{"formula": "Mn2CoGe", "sg": "F-43m", "case": "-2% biaxial strain in the (001) plane", "xc": "DFT-HSE06", "remark": "doubtful: the run may have ended in a false, metastable or unconverged electronic or spin state", "magnetic moment per atom [μB per atom]": 2.25, "expt.": "unstrained Mn2CoGe (F-43m): saturation moment per atom = 0.7475 μB (polycrystal, 5 K, SQUID)"}
{"formula": "MgCd3S3Se", "sg": "Pm", "xc": "DFT (LDA)", "effective mass of electrons [m_0]": 0.14}
{"formula": "Ga2BAlN3As", "sg": "Pm", "xc": "DFT-HSE06", "computed E_g^dir [eV]": 1.051}
{"formula": "Ag5Cu3", "sg": "P4/mmm", "case": "+0.75% uniaxial strain along [110]", "xc": "DFT-r2SCAN", "remark": "without LO-TO splitting", "highest optical phonon frequency at Γ [cm⁻¹]": 226}
{"formula": "HgInPTe", "sg": "R3m", "xc": "DFT-r2SCAN", "computed band gap [eV]": 0.00}
{"formula": "C15 LaCo2", "sg": "Fd-3m", "xc": "DFT-PBEsol", "magnetic moment per atom [μB per atom]": 0.09}
{"formula": "Y3Pd2Cu", "sg": "P4/mmm", "xc": "PET-OMat-S (machine-learned potential)", "lowest zone-center optical phonon frequency (negative if imaginary) [cm⁻¹]": 57.52}
{"formula": "Ti3Au", "sg": "P4/mmm", "xc": "DFT-r2SCAN", "average DOS within approximately ±0.2 eV of the Fermi level [states/eV per atom]": 0.969, "⟨v_F⟩ [10⁵ m/s]": 2.107}
{"formula": "CrRh2", "sg": "C2/m", "xc": "DFT-PBEsol", "a-axis lattice constant [Å]": 4.519, "b [Å]": 8.001, "unit-cell parameter c [Å]": 2.629, "theoretical density [g/cm³]": 11.07, "avg. NN distance r_NN [Å]": 2.599, "angle between the a and c axes of the conventional cell [degrees]": 125.6}
{"formula": "Cs3Ga3Sb2AsH3", "sg": "R3", "xc": "MS1", "remark": "doubtful", "hole conductivity effective mass (directional harmonic mean) [m_0]": 0.123}
{"formula": "ordered Sn0.4Ge0.6Se0.2Te0.8", "sg": "R3m", "xc": "revPBE0+SOC", "computed E_g^dir [eV]": 1.021}
{"formula": "Ni2In2Ge", "sg": "P-3m1", "xc": "DFT-PBEsol", "formation energy from the elements [eV atom⁻¹]": -0.20}
{"formula": "ordered CdSe0.5S0.5", "sg": "P3m1", "case": "3 + 3 superlattice", "xc": "DFT-PBEsol", "remark": "doubtful: the k-mesh, or the interpolation on it, may be too coarse", "average κ_L at room temperature [W/m·K]": 5.722, "300 K lattice thermal conductivity (LTC) transverse to the c axis [W/m·K]": 6.233, "κ_L along the c axis at room temperature [W/m·K]": 4.701, "directionally averaged lattice thermal conductivity at room temperature without isotope scattering [W/m·K]": 5.856}
{"formula": "AgGaS2", "sg": "P3m1", "xc": "AFQMC", "E_coh per atom [eV atom⁻¹]": 3.482}
{"formula": "CdPbAs2", "sg": "P-4m2", "xc": "DFT-r2SCAN", "formation energy from the elements [eV atom⁻¹]": -0.06}
{"formula": "Sr2CrNbO6", "sg": "C2/m", "case": "+1% uniaxial strain along [010]", "xc": "PBEsol+DMFT", "remark": "not the ground state", "largest screened d-shell local moment in the paramagnetic phase [Bohr magnetons]": 2.880, "largest equal-time local magnetic moment of any d shell [Bohr magnetons]": 3.040}
{"formula": "Lu4N2Te2Se", "sg": "C2/m", "xc": "DFT-r2SCAN", "mean Te–neighbor distance (6 nearest neighbors) [Å]": 3.180}
{"formula": "SrAuF5", "sg": "P-1", "xc": "SevenNet-0 (machine-learned potential)", "isotropic shear modulus μ (Hill approximation) [GPa]": 11.36, "E_Hill [GPa]": 28.47, "ν_H": 0.253, "v_L (polycrystal) [km s⁻¹]": 2.700, "transverse wave speed c_T in a polycrystalline solid [km s⁻¹]": 1.552, "Debye temperature from elastic constants [K]": 192.0}
{"formula": "SrPtPdGa2", "sg": "I-4m2", "xc": "DFT-r2SCAN", "computed band gap [eV]": 0.00}
{"formula": "Zr4V3CrGe4", "sg": "C2/m", "xc": "PET-OMAD-S (machine-learned potential)", "lowest zone-center optical phonon frequency (negative if imaginary) [cm⁻¹]": -103.2}
{"formula": "LiAgGa2S4", "sg": "I-42m", "xc": "PET-MAD-S 1.6 (machine-learned potential)", "isotropic shear modulus μ (Hill approximation) [GPa]": 22.49, "E_Hill [GPa]": 59.50, "elastic stiffness coefficient c11 [GPa]": 74.34, "elastic stiffness coefficient c12 [GPa]": 53.41, "elastic stiffness coefficient c13 [GPa]": 42.15, "elastic stiffness coefficient c33 [GPa]": 79.75}
{"formula": "Ti3Au2NiInAl2", "sg": "Amm2", "xc": "DFT-PBEsol", "remark": "without LO-TO splitting", "highest optical phonon frequency at Γ [cm⁻¹]": 311}
{"formula": "Sn7Si", "sg": "R3m", "case": "+0.75% biaxial strain in the (11-20) plane", "xc": "HSEsol", "computed band gap [eV]": 0.00}
{"formula": "ZrPd2Au", "sg": "I4/mmm", "case": "at 10 GPa", "xc": "DFT-PBEsol", "average volume per atom [A^3/atom]": 15.6}
{"formula": "TaPt", "sg": "P4/mmm", "xc": "BEEF-vdW", "average DOS within approximately ±0.2 eV of the Fermi level [states/eV per atom]": 0.611, "⟨v_F⟩ [10⁵ m/s]": 5.917, "isotropic shear modulus μ (Hill approximation) [GPa]": 111.7, "E_Hill [GPa]": 289.7, "elastic stiffness coefficient c11 [GPa]": 436.9, "elastic stiffness coefficient c12 [GPa]": 98.48}
{"formula": "LaRu2In2C", "sg": "P4/mmm", "xc": "r²SCAN+SOC", "average volume per atom [A^3/atom]": 18.4}
{"formula": "AuAg3In2", "sg": "Amm2", "xc": "DFT-r2SCAN", "average volume per atom [A^3/atom]": 18.9}
{"formula": "CoPtNi2", "sg": "F222", "xc": "DFT-r2SCAN", "magnetic moment per atom [μB per atom]": 0.98}
{"formula": "BeCd2ZnSe4", "sg": "R3m", "xc": "DFT-r2SCAN", "average volume per atom [A^3/atom]": 24.3}
{"formula": "Li3Ag2AuAt6", "sg": "P31m", "xc": "DFT-PBEsol", "incompressibility [GPa]": 21}
{"formula": "Mg2SrO3", "sg": "P-3m1", "xc": "DFT-r2SCAN", "elastic stiffness coefficient c13 [GPa]": 65.77, "elastic stiffness coefficient c33 [GPa]": 297.1, "elastic stiffness coefficient c44 [GPa]": 89.85, "ν_H": 0.246, "v_L (polycrystal) [km s⁻¹]": 7.372, "transverse wave speed c_T in a polycrystalline solid [km s⁻¹]": 4.277}
{"formula": "ordered Ge0.75Sn0.25Se0.25Te0.75", "sg": "P4/mmm", "xc": "HSEsol", "average volume per atom [A^3/atom]": 26.2}